formula; symmetry; system; theory; average volume per atom [A^3/atom]; experiment
zirconium orthosilicate; C2; -; SevenNet-0 (machine-learned potential); 24.0; ZrSiO4 (I41/amd): volume = 10.86 Å³/atom (diffraction)
nickel; Im-3m; -; EAM (force field); 11.0; Ni (Fm-3m): volume = 10.94 Å³/atom (diffraction)
ZrFe4Al8; I4/mmm; FM state; DFT-PBEsol; 13.7; -
B2 nickel monoaluminide; -; under biaxial strain of -0.5% in the (001) plane; DFT-PBE; 12.1; unstrained NiAl (Pm-3m): volume = 11.96 Å³/atom (diffraction)